{"formula": "MgHgSiS4", "sg": "I-4", "xc": "DFT (r2SCAN)", "energy of formation [eV per atom]": -0.9}
{"formula": "BaMg", "sg": "Pm-3m", "xc": "DFT-PBE", "energy of formation [eV per atom]": -0.1}
{"formula": "YMn2O5(OH)", "sg": "P21", "xc": "r2SCAN+rVV10", "energy of formation [eV per atom]": -2.4}
{"formula": "CoPt3", "sg": "P63/mmc", "xc": "DFT-PBE", "energy of formation [eV per atom]": 0.0}
{"formula": "Cs2KZn3As3", "sg": "P63/mcm", "xc": "r2SCAN+rVV10", "energy of formation [eV per atom]": -0.6}
{"formula": "YIrSi", "sg": "Pnma", "xc": "DFT (r2SCAN)", "energy of formation [eV per atom]": -1.1}
{"formula": "LaIr2BeB", "sg": "Fdd2", "xc": "DFT-PBE", "energy of formation [eV per atom]": -0.7}
{"formula": "Bi8B27O36F9", "sg": "P1", "xc": "r2SCAN+rVV10", "energy of formation [eV per atom]": -2.3}
{"formula": "LaTiO3", "sg": "R-3c", "xc": "DFT (r2SCAN)", "energy of formation [eV per atom]": -3.5}
{"formula": "Cs3AgPt2Te4", "sg": "C2/m", "xc": "DFT (r2SCAN)", "energy of formation [eV per atom]": -0.8}
{"formula": "calcite-type GaBO3", "xc": "DFT (r2SCAN)", "energy of formation [eV per atom]": -2.3}
{"formula": "Ba3Lu2O5Cl2", "sg": "I4/mmm", "xc": "hybrid DFT (HSE06)", "energy of formation [eV per atom]": -3.1}
{"formula": "Rb3Pd2Sc3Se10", "sg": "Cm", "xc": "r2SCAN+rVV10", "energy of formation [eV per atom]": -1.3}
{"formula": "RbFe2(PO4)2", "sg": "I-4", "xc": "DFT (r2SCAN)", "energy of formation [eV per atom]": -2.1}
{"formula": "MgSb2Br2", "sg": "R-3m", "xc": "r2SCAN+rVV10", "energy of formation [eV per atom]": -1.0}
{"formula": "Sr2VO3Cl", "sg": "P4/nmm", "xc": "r2SCAN+rVV10", "energy of formation [eV per atom]": -3.0}
{"formula": "Na3GaGeO5", "sg": "P212121", "xc": "r2SCANh", "energy of formation [eV per atom]": -2.0}
{"formula": "Ba3ThZr2O9", "sg": "P321", "xc": "DFT (r2SCAN)", "energy of formation [eV per atom]": -3.6}
{"formula": "ordered Na0.5Li1.5AuBi", "sg": "Pm", "xc": "DFT-PBE", "energy of formation [eV per atom]": -0.4}
{"formula": "TlLu6Sc5O18", "sg": "Cm", "xc": "hybrid DFT (HSE06)", "energy of formation [eV per atom]": -3.4}
{"formula": "Sr2Mn2PdSb4", "sg": "P4mm", "xc": "DFT (r2SCAN)", "energy of formation [eV per atom]": -0.7}
{"formula": "CsICl2", "sg": "Pa-3", "xc": "r2SCAN+rVV10", "energy of formation [eV per atom]": -1.4, "observed": "CsICl2 (R-3m): formation enthalpy -511 kJ/mol (powder, reaction calorimetry with aqueous silver nitrate)"}
{"formula": "Re3S2Cl5", "sg": "I-4", "xc": "DFT-PBE", "energy of formation [eV per atom]": -0.7}
{"formula": "W2RuRhB2", "sg": "Amm2", "xc": "DFT (r2SCAN)", "energy of formation [eV per atom]": -0.2}